DFT results

With DFT-LDA, we obtain for the Cd_{Zn}^0 defect (site 1 of 3) in Cd2HgZn3S6 in Pm (24-atom cell, from the pure elements) (remark: doubtful: it includes the strain energy of another functional's geometry) a formation energy of 0.19 eV.

Calculations on Zn2Sn2P2BiSb in P1 with GGA-PBEsol yield a bulk modulus of 55 GPa.

Calculations on the V_{Nb}^0 defect (site 1 of 3) in Nb5C2 in P-1 (28-atom cell, C-rich) with GGA-PBEsol yield a formation energy of 3.63 eV.

With GGA-PBEsol, we obtain for the V_{Mo}^0 defect in SrMoF6 in Fm-3m (32-atom cell, from the pure elements) a formation energy of 12.39 eV.

With DFT-LDA, we obtain for Ti2Ag(101) surface in I4/mmm (11.3 Å film) a density of states within about 0.2 eV of the Fermi level of 1.132 states/eV per atom.

With EAM (force field), we obtain for Ag3Al5 in Cm (remark: without LO-TO splitting) a highest zone-center phonon frequency of 288 cm⁻¹.

Calculations on Sn substituting for As (site 2 of 2) in In7As4Sb3 in R3 (1 in 8) with r2SCAN meta-GGA yield a lattice constant a of 11.82 Å, a lattice constant c of 11.01 Å, a mean distance from the doped site to its 4 nearest neighbours of 2.773 Å and a change in volume per atom of 1.508 %.

Calculations on the v_{O}^0 defect in Ta2VO6 in P-31m (27-atom cell) with GGA-PBEsol yield a net spin moment of the cell of 9 μB and a largest spin moment on one atom of 2.351 μB.

Calculations on gallium tantalate(100) surface in C2/m (18.0 Å film) with HSE03 yield a theoretical smallest direct gap of 3.212 eV.

Calculations on W substituting for Mo (next to 6 Se) in a sheet of NbMo2Se4Te2 (1 in 6) with N12 (remark: doubtful: the cells may differ in a second way, such as a distortion that only some of them made, so their differences needn't come from the stated change) yield a density of states within about 0.4 eV of the Fermi level of 0.560 states/eV per atom.

With HSE06 hybrid DFT, we obtain for the (100) surface of YSc4N5 in I4/m (3.6 Å film) an electron affinity of 2.16 eV.

Calculations on the Ti_{Zr} defect in zirconium monotelluride in P-6m2 (1 in 18) with GGA-PBEsol yield a density of states within about 0.4 eV of the Fermi level of 0.272 states/eV per atom.

Calculations on ScFe6Ge6 in P6/mmm with GGA-PBEsol (remark: not the ground state) yield a density of states within about 0.4 eV of the Fermi level of 0.907 states/eV per atom, a spin polarisation near the Fermi level of -41.00 % and a largest spin moment on one atom of 1.355 μB. In experiments on ScFe6Ge6 (P6/mmm), the ordered moment is 1.52 μB (for Fe, 2 K, powder neutron diffraction).

Calculations on YIrSi3(100) surface in I4mm (6.2 Å film) with r2SCAN meta-GGA yield a density of states within about 0.2 eV of the Fermi level of 0.345 states/eV per atom.

Calculations on the Cu_{Ca}^0 defect (16-fold site) in Ca3Pt7Cu2 in C2/m (36-atom cell, from the pure elements) with HSE06 hybrid DFT (remark: doubtful: it includes the strain energy of another functional's geometry) yield a formation energy of 2.90 eV.

With HISS, we obtain for Zr3NbC2N2 in P-6m2 a density of states within about 0.4 eV of the Fermi level of 0.254 states/eV per atom.